Simulation summary

Formula & Symmetry & System & Functional & Remark & Result & measured \\
\hline
HfPtSi & F-43m, #216 & - & PET-OMAD-S (machine-learned potential) & - & bulk modulus K 155 GPa & - \\
TaSiC2 & R3m, #160 & - & PET-OMAD-S (machine-learned potential) & - & C44 55.99 GPa; ν_H 0.311; polycrystalline longitudinal sound velocity 6.387 km s⁻¹; isotropic aggregate V_S 3.343 km s⁻¹; Debye temperature (elastic) 483.5 K & - \\
B2 MgY & - & +2.4% uniaxial strain parallel to [110] & MEAM (force field) & - & strain energy 2.805 meV per atom; uniaxial tensile stress (negative in compression) 1.410 GPa & - \\
hexagonal lithium phosphide & - & - & HSE & - & calculated energy band gap 1.31 eV & - \\
ZrHf2C3 & Immm, #71 & - & PET-OMAD-S (machine-learned potential) & without LO-TO splitting & top zone-centre optical mode 614 cm⁻¹ & - \\
antifluorite Na2S & Fm-3m & - & GGA-PBEsol & - & calculated energy band gap 2.43 eV & - \\
RuPtAgTi & F-43m, #216 & - & PET-OMAD-S (machine-learned potential) & - & bulk modulus K 204 GPa & - \\
PbFCl-type BaFCl & - & at 1.5 GPa & GGA-PBEsol & - & bulk modulus K 55 GPa & BaFCl (P4/nmm) at ambient pressure: bulk modulus 62 GPa \\
rock-salt NaF & Fm-3m & -2% uniaxial strain along [110] & PET-OMat-S+D3(BJ) (machine-learned potential) & - & average volume per atom 12.2 Å3/atom & unstrained NaF (Fm-3m): volume 12.49 Å³/atom (341 K, diffraction) \\
BeZnSeTe & R3m, #160 & +1% uniaxial strain parallel to [0001] & MACE-MPA-0 (machine-learned potential) & - & average volume per atom 23.4 Å3/atom & - \\
Al3PAs2 & I-4m2, #119 & - & HSE06@PBE & - & calculated minimum vertical band gap 2.559 eV & - \\
D022 TiAl3 & I4/mmm & - & GGA-PBEsol & - & C33 228.3 GPa; C44 99.69 GPa; ν_H 0.175; polycrystalline longitudinal sound velocity 8.271 km s⁻¹; isotropic aggregate V_S 5.191 km s⁻¹; Debye temperature (elastic) 681.5 K & C33 217.5 GPa (tetragonal, single crystal), C44 92 GPa (tetragonal, single crystal), Poisson's ratio 0.18, Debye temperature 681 K (single crystal, 295 K, from elastic constants, ultrasonic velocities) \\
WMoSi & F-43m & - & r²SCAN & - & calculated energy band gap 0.00 eV & - \\
V2MoB6 & R-3m, #166 & - & GGA-PBEsol & doubtful: the cell and its end members may not have kept one structure & ΔH_mix relative to VB2 (P6/mmm) and MoB2 (P6/mmm) 3.395 meV per atom & - \\
HfSiC2 & P-4m2, #115 & - & PW91 & without LO-TO splitting & top zone-centre optical mode 735 cm⁻¹ & - \\
zinc-blende BeSe & F-43m & - & MACE-MPA-0+D3(BJ) (machine-learned potential) & - & average volume per atom 17.2 Å3/atom & - \\
TaReMoP3 & P-6 & - & PBE+rVV10L & - & formation enthalpy -0.63 eV per atom & - \\
hcp cadmium metal & - & - & GGA-PBEsol & without LO-TO splitting & top zone-centre optical mode 104 cm⁻¹ & - \\
CuAg3I4 & P-43m, #215 & - & GGA-PBEsol & - & conduction-band effective mass 0.15 m_e & - \\
indium(III) phosphide (InP) & - & biaxially strained by -1% in the (111) plane & GFN1-xTB (tight binding) & - & strain energy 2.027 meV per atom; mean in-plane normal stress in the tension-positive convention -1.238 GPa & - \\
Ba3Zn2Cd & P-3m1, #164 & - & PET-OMAD-S (machine-learned potential) & - & modulus of rigidity (Hill average) 14.26 GPa; polycrystalline Young's modulus (Hill) 35.46 GPa; highest Gamma-point phonon wavenumber of the calculated cell 98.18 cm⁻¹; ΔH_mix relative to BaCd (Pm-3m) and BaZn (Pm-3m) 5.419 meV per atom; ν_H 0.243; polycrystalline longitudinal sound velocity 2.779 km s⁻¹ & - \\
Nb3ZrN4 & P-6m2, #187 & - & GGA-PBEsol & without LO-TO splitting & top zone-centre optical mode 656 cm⁻¹ & - \\
L12 ZrIr3 & Pm-3m & - & GGA-PBEsol & - & mass per unit volume 18.20 g cm⁻³; ⟨d_NN⟩ 2.782 Å; a-axis length 3.935 Å; mean distance d_avg of the 12 nearest atoms from the Zr site 2.782 Å & a = 3.943 Å (Cu3Au type) \\
Cs2GeH6 & Fm-3m & - & PET-MAD-S 1.6+D3(BJ) (machine-learned potential) & - & formation enthalpy -0.11 eV per atom & - \\
zinc-blende ZnS & - & +3% [001] uniaxial strain, lateral dimensions fixed & GGA-PBEsol & - & harmonic average of the effective mass of holes over crystal directions 0.359 m_e; strain energy 5.197 meV per atom; uniaxial tensile stress (negative in compression) 3.108 GPa & unstrained ZnS (zincblende, F-43m): hole mass 0.59 m_e (300 K) \\
HfVGe2 & P4/mmm, #123 & - & GGA-PBE & not the ground state & formation enthalpy -0.14 eV per atom & - \\
B2 TiRu & - & at 1.5 GPa & r²SCAN & - & density of states within about 0.2 eV of the Fermi energy 0.225 states/eV per atom; mean magnitude of the group velocity on the Fermi surface 7.550 10⁵ m/s; direction-averaged ω_p 4.744 eV; orientationally averaged ρλ figure of merit 16.43 10⁻¹⁶ Ω m² & - \\
osmium (Os) & P6_3/mmc, #194 & biaxially strained by +0.8% in the (0001) plane & optB86b-vdW & - & average volume per atom 14.3 Å3/atom & unstrained Os (P63/mmc): volume 13.98 Å³/atom (diffraction) \\
ordered Sc0.5Ga0.5N & R-3m, #166 & - & HSE & - & calculated energy band gap 2.65 eV & - \\
RbO3Cl & R3m & - & WC & - & conduction-band effective mass 1.16 m_e & - \\
TaMoN2 & P-6m2, #187 & - & r²SCAN & - & formation enthalpy -0.82 eV per atom & - \\
ordered Ga0.5Al0.5N & R3m, #160 & -1% uniaxial strain parallel to [1-100] & HSE06@PBE & - & calculated energy band gap 3.99 eV & - \\